First-principles data

We ran DFT-PBE on V$_6$GeSi (space group Pm$\bar{3}$, #200) and found that its V/N is 13.2 Å³/atom.
We ran PET-MAD-S 1.6 (machine-learned potential) on Mo$_6$AlSi (space group Pm$\bar{3}$, #200) and found that its V/N is 14.9 Å³/atom.
We ran MACE-MPA-0 (machine-learned potential) on SnGeS$_4$ (space group I$\bar{4}$, #82) (+0.8% strain applied along the [100] axis) and found that its V/N is 27.4 Å³/atom.
We ran SevenNet-0 (machine-learned potential) on HfWCo2Si2 (space group Pmc21) and found that its V/N is 13.6 Å³/atom.
We ran DFT-PBEsol on Cs$_2$LuAgI$_6$ (space group Fm$\bar{3}$m, #225) and found that its V/N is 41.1 Å³/atom.
We ran PBE+U on RbCr$_{11}$O$_{17}$ (space group R3m, #160) and found that its V/N is 13.0 Å³/atom.
When CrSi$_2$ (chromium disilicide) (space group Fm$\bar{3}$m, #225) is calculated with MACE-MPA-0 (machine-learned potential), the V/N is 13.7 Å³/atom. In experiments on CrSi2 (P6422), the volume is 12.02 Å³/atom (diffraction).
When InAlBi$_2$ (space group P3m1, #156) is calculated with SevenNet-l3i5 (machine-learned potential), the V/N is 37.1 Å³/atom.
When Hg$_3$AsSe$_4$I (space group P6$_3$mc, #186) (at 3 GPa) is calculated with DFT-PBEsol, the V/N is 25.8 Å³/atom.
We ran DFT-PBEsol on BaMoP2O8 (space group C2/m) and found that its V/N is 14.2 Å³/atom. Measurements on it find a volume of 14.06 Å³/atom (diffraction).
When ScIn$_2$BN$_4$ (space group P3m1, #156) is calculated with PET-MAD-S 1.6 (machine-learned potential), the V/N is 13.1 Å³/atom.
We ran DFT-PBEsol on Sr$_3$CoIrO$_6$ (space group R$\bar{3}$c, #167) (+3% (0001) biaxial strain) and found that its V/N is 13.7 Å³/atom.
When Sn$_2$PtS$_3$Se$_3$ (space group Cm, #8) (+1.6% (001) biaxial strain) is calculated with r2SCAN+rVV10, the V/N is 23.5 Å³/atom.
When MgZnSe$_2$ (space group R3m, #160) (+1.5% (0001) biaxial strain) is calculated with DFT (LDA), the V/N is 23.9 Å³/atom.
We ran DFT-PBEsol on In$_2$Ga$_3$As$_5$ (space group R3m, #160) (+0.75% (0001) biaxial strain) and found that its V/N is 25.1 Å³/atom.
We ran DFT-r2SCAN on La$_4$Y$_2$O$_9$ (space group C2/m, #12) and found that its V/N is 15.4 Å³/atom.
When RbIn$_3$Se$_2$ (space group P6/mmm, #191) is calculated with DFT-PBEsol (remark: doubtful), the V/N is 28.1 Å³/atom.
When GeSi3 (space group P-4m2) (-1.5% biaxial strain in the (100) plane) is calculated with DFT-r2SCAN, the V/N is 20.3 Å³/atom.
When SrTiPt$_2$Ga$_2$ (space group Imm2, #44) (at 0.5 GPa) is calculated with PET-OMAD-S (machine-learned potential), the V/N is 18.9 Å³/atom.
When BiAlO$_3$ (space group R3m, #160) (+0.5% (0001) biaxial strain) is calculated with PET-OMat-S (machine-learned potential), the V/N is 11.6 Å³/atom.
We ran DFT-PBEsol on Be$_2$ZnBr$_6$ (space group C222, #21) and found that its V/N is 33.3 Å³/atom.
When WN (tungsten mononitride) (space group I4/mmm, #139) (+1.2% (001) biaxial strain) is calculated with DFT-PBE, the V/N is 12.4 Å³/atom. Experimentally, unstrained WN (P-6m2) has a volume of 10.23 Å³/atom (diffraction).
When ZnS (zinc sulfide) (space group P6$_3$mc, #186) (P63mc before relaxation) is calculated with Stillinger-Weber (force field), the V/N is 19.7 Å³/atom. As measured, it has a volume of 19.78 Å³/atom (16-layer polytype, diffraction).
When W$_4$Mo$_3$ (space group Fmmm, #69) (-0.5% (001) biaxial strain) is calculated with LAK, the V/N is 16.3 Å³/atom.